We ran r2SCAN+U on Pb3Cr2(PO4)4 (space group P2_1/c, #14) and found that its phosphorus 3p occupation number per atom is 1.0, its band center ε_3p − E_VBM of occupied P states is -5.57 eV, its oxygen 2p occupation number per atom is 5.0 and its band center ε_2p − E_VBM of occupied O states is -3.39 eV. When Cs2SiPo3 (space group C2/m, #12) is calculated with r2SCAN+rVV10, the energy above the ground-state hull is 54 meV atom⁻¹, the cohesive energy of the solid is 2.91 eV atom⁻¹, the crystal density is 5.62 g/cm3 and the energy of formation including the spin-orbit interaction is -0.568 eV atom⁻¹. When C18H18OSi (space group P2_1, #4) is calculated with r2SCAN+rVV10, the hole eff. mass (b direction) is 6.0 mₑ, the hole effective mass along a* is 7.4 mₑ and the effective hole mass along the crystallographic c axis is 16 mₑ. We ran DFT-r2SCAN on Zr2CoSi (space group P21/m) and found that its plasma energy is 2.34 eV, its root-mean-square Fermi velocity is 2.03 ×10⁵ m/s, its bulk resistivity × electron mean free path is 20.4 ×10⁻¹⁶ Ω m², its smallest intraband plasma frequency is 1.94 eV, its maximum plasma energy ħω_p is 2.62 eV and its resistivity × MFP along the best axis is 16.4 ×10⁻¹⁶ Ω m². We ran DFT-r2SCAN on SrHgAs2O7 (space group P-1, #2) and found that its mercury 5d occupation number per atom is 9.9, its band center ε_5d − E_VBM of occupied Hg states is -4.64 eV, its arsenic 4s occupation number per atom is 0.5, its band center ε_4s − E_VBM of occupied As states is -8.73 eV, its arsenic 4p occupation number per atom is 1.2 and its band center ε_4p − E_VBM of occupied As states is -4.87 eV. We ran r2SCAN+rVV10 on K2NaGaP2 (space group Ibam, #72) and found that its C11 is 47.0 GPa, its C12 is 18.5 GPa, its C13 is 11.1 GPa, its C22 is 48.8 GPa, its C23 is 18.9 GPa and its C33 is 67.4 GPa. We ran DFT-r2SCAN on TiCrGaC (space group P-6m2, #187) and found that its plasma energy is 3.00 eV, its root-mean-square Fermi velocity is 4.01 ×10⁵ m/s, its bulk resistivity × electron mean free path is 23.6 ×10⁻¹⁶ Ω m², its smallest intraband plasma frequency is 1.67 eV, its maximum plasma energy ħω_p is 3.47 eV and its resistivity × MFP along the best axis is 17.5 ×10⁻¹⁶ Ω m². When Rb2K2HgAs2 (space group R-3m, #166) is calculated with r2SCAN+rVV10, the mean Bader atomic volume of rubidium is 33.4 Å3, the mean Bader atomic volume of potassium is 26.5 Å3, the mean Bader atomic volume of mercury is 44.8 Å3 and the mean Bader atomic volume of arsenic is 51.9 Å3. We ran DFT-r2SCAN on TiNbPt2 (space group P4/mmm, #123) and found that its Pt–Pt nearest-neighbor distance is 2.79 angstrom and its nearest-neighbour Ti–Nb distance is 2.79 angstrom. When RbBaVF6 (space group P3m1, #156) is calculated with r2SCAN+U, the site-resolved magnetic moment (V) is 1.53 Bohr magnetons. We ran DFT-r2SCAN on Ag2TeO3 (space group P21/c) and found that its atomic volume is 15.3 Å³ per atom. Measurements on it find a volume of 15.13 Å³/atom (diffraction). We ran r2SCAN+U on BiNiF6 (space group P312, #149) and found that its magnetization M is 0.14 μB/atom. When CsPdPuCl6 (space group P312, #149) is calculated with r2SCAN+U, the site-resolved magnetic moment (Pd) is -1.25 Bohr magnetons, the site-resolved magnetic moment (Pu) is 4.70 Bohr magnetons and the site-resolved magnetic moment (Cl) is -0.11 Bohr magnetons. We ran DFT-r2SCAN on LaCr2C2 (space group I4/mmm, #139) and found that its avg. Bader charge (La) is 1.49 e, its avg. Bader charge (Cr) is 0.95 e and its avg. Bader charge (C) is -1.70 e. We ran r2SCAN+rVV10 on Ag4GeSb3Te8 (space group R-3m, #166) and found that its ħω_p (intraband, unscreened) is 3.61 eV, its lowest unscreened intraband plasma energy over electric-field directions is 3.36 eV, its lowest plasmon energy is 15.64 eV, its solar energy absorption of an opaque layer is 38 %, its luminous transmittance of a 10 nm thick film is 6 % and its energy width ΔE of the hyperbolic window is 0.00 eV. We ran DFT-r2SCAN on SrLa2TiN4 (space group Cmcm, #63) and found that its La quadrupolar coupling constant C_Q (absolute value) is 16.7 MHz, its highest NQR transition frequency for La is 3.58 MHz, its Ti-site V_zz is 3.16 ×10²¹ V/m², its electric field gradient asymmetry η at the titanium nucleus is 0.15, its Ti quadrupolar coupling constant C_Q (absolute value) is 18.9 MHz and its highest NQR transition frequency for Ti is 4.04 MHz. We ran r2SCAN+U on CeMn2SnO6 (space group R3, #146) and found that its tin 5s occupation number per atom is 0.7, its band center ε_5s − E_VBM of occupied Sn states is -7.19 eV, its tin 5p occupation number per atom is 0.9, its band center ε_5p − E_VBM of occupied Sn states is -4.85 eV, its oxygen 2p occupation number per atom is 5.0 and its band center ε_2p − E_VBM of occupied O states is -3.27 eV. When Sr3SnN (space group Cmmm, #65) is calculated with r2SCAN+rVV10, the DOS at the Fermi level (SOC included) is 0.08 per eV per atom. We ran DFT-r2SCAN on Nb3Fe8Sn (space group P3m1, #156) and found that its volume dependence of the magnetic moment, ∂ln m/∂ln V is 1.18 and its bulk modulus B is 159 GPa. When Sc2CoSn2 (space group I4_1/amd, #141) is calculated with DFT-r2SCAN (remark: metallic, and in good metals electrons carry most of the heat), the Pugh's ratio B/G is 1.71, the P-wave velocity V_P is 4.99 km s⁻¹, the shear sound velocity is 2.86 km s⁻¹, the average sound velocity is 3.18 km s⁻¹, the T_D is 347 K and the minimum lattice contribution to the thermal conductivity is 0.80 W/m·K. When Ba2PbF8 (space group Cm) is calculated with DFT-r2SCAN, the shear modulus is 23.0 GPa, the elastic modulus is 59.5 GPa, the Poisson's ratio (μ) is 0.29, the crystal density is 6.13 g/cm3, the bulk modulus B is 36.3 GPa and the universal anisotropy is 5.1. We ran DFT-r2SCAN on Ta3W (space group Cm) and found that its ρλ figure of merit along the worst transport axis is 6.15 ×10⁻¹⁶ Ω m². We ran DFT-r2SCAN on Y8Zn2In (space group C2/m, #12) and found that its Y 4d contribution to N(E_F) in states per eV per Y atom is 0.90, its Zn 3d contribution to N(E_F) in states per eV per Zn atom is 0.011, its In 5s contribution to N(E_F) in states per eV per In atom is 0.021 and its In 5p contribution to N(E_F) in states per eV per In atom is 0.41. When VNi3Zn2 (space group P4/mmm, #123) is calculated with DFT-r2SCAN, the vanadium 3d occupation number per atom is 4.0, the E_F-referenced center of mass of the occupied V 3d partial DOS is -2.02 eV, the nickel 3d occupation number per atom is 9.0, the E_F-referenced center of mass of the occupied Ni 3d partial DOS is -2.07 eV, the zinc 3d occupation number per atom is 10 and the E_F-referenced center of mass of the occupied Zn 3d partial DOS is -7.54 eV. When germanium monosulfide (space group P2_12_12_1, #19) is calculated with DFT-r2SCAN, the m_e* (DOS) is 0.71 mₑ, the electron effective density of states (Nc) at 300 K is 1.5e+19 cm^-3, the gap to the next-higher conduction band is 0.00 eV, the m_h* is 0.99 mₑ, the density-of-states mass m_d* for holes is 1.6 mₑ and the hole effective density of states (Nv) at 300 K is 5.1e+19 cm^-3. In the lab, GeS (orthorhombic layered, Pnma) shows a hole mass of 2.44 m_e (along c, 77 K, ARPES). When AcCoAsO6 (space group C2) is calculated with r2SCAN+U shifted to the HSE06 gap, the refractive index in the long-wavelength limit is 2.16, the ε_∞ is 4.69, the refractive index at 589 nm is 2.28, the zero-frequency electronic birefringence Δn(0) is 0.136, the Δn at 589 nm is 0.184 and the Abbe's number is 12. When Zr3Te2 (space group I4/mmm, #139) is calculated with r2SCAN+rVV10, the wavelength of the reflectance dip is 660 nm and the reflectance at the local minimum of the reflection spectrum is 35 %. We ran DFT-r2SCAN on TaPd5Ag2 (space group I4/mmm) and found that its colour parameter L* is 83, its CIELAB a* (+ red, − green) is -1, its b* coordinate in CIELAB colour space is 0.00 and its C* is 1. When CuPtCl5 (space group C2/c, #15) is calculated with r2SCAN+rVV10, the ΔH_f is -0.65 eV atom⁻¹. We ran r2SCAN+rVV10 on Ba6As3O (space group Cmc2_1, #36) and found that its ΔH_f is -1.54 eV atom⁻¹. We ran DFT-r2SCAN on Np(BF4)3 (space group P6_3/m, #176) and found that its modulus of the Np atomic spin moment with SO coupling is 3.44 Bohr magnetons. We ran DFT-r2SCAN on Pd4SnGe3 (space group Pm) and found that its Sn-site V_zz is -9.75 ×10²¹ V/m² and its electric field gradient asymmetry η at the tin nucleus is 0.03.